TlIO3 (R3m): calculated and measured properties

Lattice constant a: measured: 6.346 Å (trigonal) | calculated: HSE 6.365 Å; r²SCAN 6.31 Å
Lattice constant c: measured: 7.925 Å (298 K, X-ray powder diffraction); 7.923 Å (trigonal) | calculated: r²SCAN 8.067 Å; HSE 8.19 Å
Formation energy: measured: -267.4 kJ/mol, or -0.5542 eV/atom (formation enthalpy, 298.15 K, evaluated thermochemical data) | calculated: GGA-PBE -0.518 eV/atom; r²SCAN -0.559 eV/atom; r²SCAN+rVV10 -0.604 eV/atom; HSE -0.425 eV/atom; r²SCANh -0.521 eV/atom
Density: measured: 6.8 g/cm³ (trigonal) | calculated: r²SCAN+rVV10 7.08 g/cm³; HSE 6.474 g/cm³; r²SCAN 6.79 g/cm³; r²SCANh 6.79 g/cm³; GGA-PBE 6.27 g/cm³